compound; symmetry; case; functional; remark; result; experimental value
Nb6C5S; P-31m; -; GGA-PBEsol; -; formation enthalpy -0.55 eV atom⁻¹; -
NbMo2S3Se3; P3m1; -; rev-vdW-DF2; -; V/N 19.5 A^3/atom; -
Mg₂Y₆N; Fm3̄m; (001)-plane biaxial strain: -1.6%; r²SCAN; -; "DOS near EF (about ±0.2 eV) 0.815 states/eV per atom; E_strain 4.340 meV/atom; mean biaxial stress (tension positive) -1.640 GPa"; -
TiCo4Ge3; I4/mmm; +2.4% biaxial strain in the (001) plane; r²SCAN; -; net magnetization 0.48 μB per atom; -
carbon dioxide (CO₂); Pnma; -; HSE06+D3; -; calculated band-gap energy 8.37 eV; -
SRO (SrRuO₃); P6₃/mmc; -; BEEF-vdW; -; DOS near EF (about ±0.4 eV) 0.650 states/eV per atom; -
Au2CdSiS2Se2; Fmm2; -; HSE; -; formation enthalpy -0.34 eV atom⁻¹; -
Ti₆CoGa₂; P6̄2m; -; MACE-MPA-0 (machine-learned potential); -; lowest optical-branch frequency at the BZ center (negative for an imaginary mode) 93.03 1/cm; -
MnCu2Ga; F-43m; -; r²SCAN; -; "DOS near EF (about ±0.2 eV) 0.317 states/eV per atom; mean carrier speed at the Fermi energy 8.059 10⁵ m/s; near-EF spin polarization -10.74 %; largest single-site spin moment (m_max) 3.730 Bohr magnetons; relative energy vs. the Fm3̄m polymorph 36.28 meV/atom"; -
Rh7Ag; Fm-3m; +1.2% biaxial strain in the (001) plane; HSE; -; V/N 14.1 A^3/atom; -
FePd₂Ni; P2/m; P = 4 GPa; r2SCAN+SOC; -; net magnetization 1.14 μB per atom; -
SnV₂S₆; C2/m; FM state; rev-vdW-DF2; -; formation enthalpy -0.79 eV atom⁻¹; -
Ni₅IrGe₃; Amm2; -; HISS; -; DOS near EF (about ±0.2 eV) 0.173 states/eV per atom; -
MgZn₂O₃; P3m1; uniaxially strained by -1.2% along [112̄0]; HSE; -; calculated band-gap energy 2.78 eV; MgZn2O3 (alloy, P63mc): band gap = 3.99 eV (film, optical transmission)
GeFBr; P21/m; -; rVV10; -; average of the 3 shortest interatomic distances from the Ge site 2.222 Å; -
ScCo₂Ga; Cmcm; -; MACE-MPA-0 (machine-learned potential); doubtful: it relaxed to a cell whose proportions differ from the given one's by over 8%; lowest optical-branch frequency at the BZ center (negative for an imaginary mode) -46.59 1/cm; -